Computed values

1. pyrochlore cadmium pyrotantalate, Bi_Cd, site fraction 1/8: SevenNet-l3i5 (machine-learned potential) substitution energy -0.13 eV
2. rhombohedral ordered YSc0.5Ga0.5N2 [R3m], (11-20) surface plane, 4.9 Å thick layer: DFT-PBE (remark: doubtful: it includes the strain energy of another functional's geometry) surface energy per unit area 2.13 J/m^2
3. hexagonal N2TaW [P-6m2]: DFT-r2SCAN mean density of states in a window of roughly ±0.4 eV centred on E_F 0.391 states/eV per atom
4. monoclinic ordered W0.5Mo0.5Se2 [C2/m], 2D sheet, 2L: PBE+D3(BJ) calculated bandgap 1.16 eV [measured: W0.5Mo0.5Se2 (monolayer, P63/mmc): optical gap 1.65 eV (monolayer, 12 K, photoluminescence)]